When Cs2FeBrF6 in I4/mmm (-2.4% uniaxial strain along [110]) is calculated with r2SCAN, the a-axis length is 6.972 Å, the c is 8.074 Å, the crystallographic density D_x is 4.364 g cm⁻³, the ⟨d_NN⟩ is 2.182 Å, the minimum distance from Cs to its nearest neighbors is 3.215 Å and the longest Cs bond length in the first coordination shell is 3.486 Å.
We ran r2SCAN on CuV2O6 in P-1 (+1% uniaxial strain along [001]) and found that its largest local magnetic moment (spin contribution) is 0.664 μ_B, its E(ε) − E(0) is 0.273 meV per atom and its longitudinal stress in uniaxial tension (+) or compression (−) is 0.656 GPa. In experiments on CuV2O6 (P-1), the ordered moment is 0.72 μB (for Cu, assuming one of two possible magnetic structures, extrapolated to 0 K, by neutron diffraction, on a powder).
When W2B3 in Cmcm (on the lattice of Cr2B3) is calculated with PBEsol, the incompressibility is 729 GPa.
We ran rev-vdW-DF2 on AlSCl in R3m (+1.6% uniaxial strain along [11-20]) and found that its absorption edge at α = 10 μm⁻¹ is 4.716 eV, its reflectivity at 589 nm is 13.53 %, its real part of the complex refractive index at 589 nm is 2.164, its extinction coefficient at 589 nm is 0.000, its real part of the complex refractive index at 193 nm is 2.182 and its extinction coefficient at 193 nm is 1.587.
When C10H8Br2Cl2N2Pt in P-1 is calculated with r2SCAN+D3(BJ), the softest optical mode frequency at q = 0 (negative if unstable) is 38.12 cm⁻¹.
When Ti2Co3NiSiGe3 in P1 (+1% uniaxial strain along [100]) is calculated with HSE06, the mean atomic volume is 13.3 Å³/atom.
When Rh2CoBi in I4/mmm is calculated with SevenNet-l3i5 (machine-learned potential), the softest optical mode frequency at q = 0 (negative if unstable) is 114.0 cm⁻¹.
We ran PBEsol on Sr4GeS5 in I4/m and found that its calculated minimum direct band gap is 1.912 eV.
When Mn3CoSn4 in P4/mmm is calculated with PBEsol, the mean atomic volume is 16.7 Å³/atom.
When SrBiFeNbO6 in R3 (-1.5% biaxial strain in the (0001) plane) is calculated with HSE06, the largest local magnetic moment (spin contribution) is 3.574 μ_B, the E(ε) − E(0) is 5.102 meV per atom and the mean biaxial stress (tension positive) is -4.156 GPa.
We ran HSE06 on wurtzite InN in P63mc (+1.12% shear strain between [1-100] and [11-20]) and found that its calculated minimum direct band gap is 0.707 eV, its E(ε) − E(0) is 0.370 meV per atom and its tangential stress is 0.692 GPa. In experiments on unstrained InN (wurtzite, P63mc), the band gap is 0.7 eV (298 K, approximate).
When CTe2 in Cmce (at 4 GPa) is calculated with rVV10 (remark: doubtful), the VRH Poisson's ratio is 0.279.
We ran M08-SO on InPS in C2/m and found that its calculated band gap is 3.73 eV.
We ran r2SCAN on InBi (indium bismuthide) in P4/nmm (+4.5% biaxial strain in the (100) plane) (remark: without LO-TO splitting) and found that its maximum zone-center phonon frequency (no LO-TO splitting) is 133 cm⁻¹.
When 211 MAX phase Nb2AlC (+3.6% shear strain between [1-100] and [11-20]) is calculated with PBEsol+DMFT, the maximum long-time d-shell magnetic moment in the paramagnetic phase is 0.051 μ_B, the highest instantaneous on-site magnetic moment of the d electrons is 1.696 μ_B and the effective mass enhancement is 1.080.
We ran HISS on Ni2RuAl4 in R3m (remark: doubtful: the average over energy may be far from the value at the Fermi level itself, and can even change the other way) and found that its electronic DOS in a window of about ±0.2 eV centered on the Fermi energy is 0.334 states/eV per atom.
We ran PBEsol+DMFT on NbO (niobium monoxide) in Pm-3m (-1.5% uniaxial strain along [111]) and found that its maximum long-time d-shell magnetic moment in the paramagnetic phase is 0.115 μ_B, its highest instantaneous on-site magnetic moment of the d electrons is 1.581 μ_B and its effective mass enhancement is 1.129.
When NaAl2S3I in Cm is calculated with r2SCAN (remark: doubtful), the electron effective mass m* is 0.42 m_0.
We ran r2SCAN+D3(BJ) on PCl5 (phosphorus pentachloride) in P4/nmm and found that its heat of formation is -0.73 eV per atom. As measured, PCl5 (P4/n) has a formation enthalpy of -106 kcal/mol, or -0.7661 eV/atom (relative to white phosphorus).
We ran LAK on NbRuCoGa in F-43m (on the lattice of NbRuCoAl) and found that its electronic DOS in a window of about ±0.2 eV centered on the Fermi energy is 0.395 states/eV per atom, its ⟨v_F⟩ is 3.544 10⁵ m/s, its spin polarization near E_F is 91.39 % and its largest local magnetic moment (spin contribution) is 1.425 μ_B.
When Ba4Cu2Au in P1 (Cm order) is calculated with r2SCAN+D4, the electronic DOS in a window of about ±0.4 eV centered on the Fermi energy is 0.801 states/eV per atom.
We ran HSE06+D3(BJ) on Cu3Nb2S8 in P-3m1 and found that its magnetization M is 0.23 Bohr magnetons per atom.
When Ru4Co2PdNi in Amm2 is calculated with PET-OMat-S (machine-learned potential), the incompressibility is 228 GPa.
When Nb4Au in Fmmm (+2.4% uniaxial strain along [001], other dimensions held) is calculated with PBEsol, the calculated band gap is 0.00 eV.
When Nb2PtNi in P2_1/m is calculated with mBEEF (remark: doubtful: it includes the strain energy of another functional's geometry), the heat of formation is -0.46 eV per atom.
When Ti2FePdBi2 in I-42d (at 2.5 GPa) is calculated with HSE06, the calculated band gap is 1.00 eV.
We ran HSE06 on YbI2 (ytterbium(II) iodide) in Pnma (on the lattice of EuI2) and found that its calculated minimum direct band gap is 3.328 eV and its hole effective mass (harmonic mean over directions) is 3.793 m_0.
When Nb2Mn3Au in P6_3/mmc is calculated with PET-OMat-S (machine-learned potential) (remark: without LO-TO splitting), the maximum zone-center phonon frequency (no LO-TO splitting) is 300 cm⁻¹.
When WNi in Pmma is calculated with PET-OMat-S (machine-learned potential), the heat of formation is 0.04 eV per atom.
When Ni3Ga in I4/mmm (+1.5% uniaxial strain along [110], other dimensions held) is calculated with AM05 (remark: doubtful: the average over energy may be far from the value at the Fermi level itself, and can even change the other way), the electronic DOS in a window of about ±0.2 eV centered on the Fermi energy is 1.287 states/eV per atom.
When Mo2Se3Te in P-1 (P-1 order with 46% unlike pairs) is calculated with rVV10, the heat of formation is -0.40 eV per atom.
When Mg3Zn2Se2Te3 in Imm2 is calculated with r2SCAN, the crystallographic density D_x is 4.291 g cm⁻³, the ⟨d_NN⟩ is 2.633 Å, the a-axis length is 4.319 Å, the b lattice parameter is 4.336 Å, the c is 30.76 Å and the mean Mg-site bond distance (CN = 4) is 2.733 Å.